Calculated properties

Li2Mn(OH)6 (space group P31c) by r²SCAN+rVV10 -> volume 6.9 Å³ per atom
monoclinic Cs3Co2O5 (space group #12) by r²SCAN+U (remark: the magnetic order is undecided) -> largest atomic moment 2.88 μB, magnetisation 0.00 T, lead of parallel spins over the best other order -288 meV per magnetic atom
monoclinic K4AuTlSn3 (space group #9) by PBE -> volume 37.7 Å³ per atom
monoclinic Lu3Ta2O9(OH) (space group #9) by r²SCANh -> net moment 0.00 μB per atom
hexagonal Au2InBi (space group #187) by r²SCAN -> shear modulus 19 GPa, Young's modulus 54 GPa
monoclinic LiLuOF2 (space group #11) by r²SCAN -> energy of formation -3.71 eV per atom
monoclinic rhenium(IV) chloride (space group #10) by r²SCAN+rVV10 -> volume 23.2 Å³ per atom
monoclinic NaAsTe2 (space group #9) by HSE06 -> calculated least direct gap 1.51 eV
orthorhombic Tl3PbInTe3 (space group #42) by HSE06 -> calculated band gap 0.06 eV
rhombohedral Cs3Pb4O6 (space group #146) by r²SCAN -> net moment 0.07 μB per atom
hexagonal MnPO3F (space group #186) by r²SCAN+rVV10 -> calculated least direct gap 3.82 eV
ZrTi2S6 (space group P-31m), start: r²SCAN by GW (G₀W₀@r²SCAN) -> calculated band gap 1.09 eV
tetragonal Sc2Ir5SiB2 (space group #127) by r²SCAN -> volume 13.1 Å³ per atom [experimental value: volume = 13.06 Å³/atom (diffraction)]
triclinic Mg3Fe3Ti2O12 (space group #1) by r²SCAN -> energy of formation -2.47 eV per atom
orthorhombic RuRh2Zn5 (space group #62) by r²SCAN+rVV10 -> energy of formation -0.27 eV per atom
cubic magnesium diiodide (space group #227) by r²SCAN -> electronic permittivity by r2SCAN 3.97
rhombohedral PdGeF6 (space group #148) by HSE06 -> net moment 0.00 μB per atom
triclinic Tl4Cu3F12 (space group #2) by PBE -> calculated band gap 0.52 eV
FePO4 (space group C2221) by r²SCAN+U -> density 2.70 g/cm³, energy above competing phases 27 meV/atom [experimental value: FePO4 (α, P3121): density = 3.05 g/cm³]
cubic ordered Sr0.75Ca0.25O (space group #221) by r²SCAN+rVV10 -> energy of formation -3.06 eV per atom
monoclinic Sr2CuReO6 (space group #14) by r²SCAN -> net moment 0.00 μB per atom
orthorhombic UReCN (space group #62) by r²SCAN -> energy of formation -0.65 eV per atom
rhombohedral CaMgRh3Si (space group #166) by r²SCAN -> volume 16.1 Å³ per atom
tetragonal Mg2SiS4 (space group #82) by HSE06 -> calculated band gap 3.99 eV